Benchmark for ThSi2 (I41/amd)

Band gap. Calculations give 0.00 eV with PBE, 0.00 eV with LDA (VWN), 0.00 eV with r2SCAN+SOC, 0.00 eV with r2SCAN+rVV10, 0.00 eV with PBEsol, 0.00 eV with r2SCAN and 0.00 eV with LDA. In the lab it is 0 eV (ThSi2 type (tI12), a metal, no gap).

Volume. Calculations give 20.37 Å³/atom with r2SCAN+rVV10, 20.49 Å³/atom with r2SCAN+SOC, 19.98 Å³/atom with PBEsol, 20.55 Å³/atom with PET-OMat-S (machine-learned potential), 20.53 Å³/atom with r2SCAN, 20.56 Å³/atom with PBE, 19.79 Å³/atom with LDA and 20.3 Å³/atom with MACE-MPA-0 (machine-learned potential). In the lab it is 20.35 Å³/atom (diffraction).

Density. Calculations give 7.77 g/cm³ with r2SCAN, 7.76 g/cm³ with PBE, 7.83 g/cm³ with r2SCAN+rVV10 and 7.99 g/cm³ with PBEsol. Experiment gives 7.9 g/cm³ (tetragonal, 298 K) and 7.79 g/cm³ (tetragonal).

Lattice constant c. Calculations give 14.37 Å with r2SCAN. Experiment gives 14.346 Å (α, ThSi2 type).

Superconducting temperature. Calculations give 3.1 K with anisotropic Eliashberg theory in PBEsol and 3 K with isotropic Eliashberg theory in PBEsol. Experiment gives 3.16 K (α) and 3.2 K (ThSi2 type (tI12)).

Lattice constant a. Calculations give 4.141 Å with r2SCAN. In the lab it is 4.13 Å (ThSi2 type) and 4.14 Å (Si2Th type, tetragonal).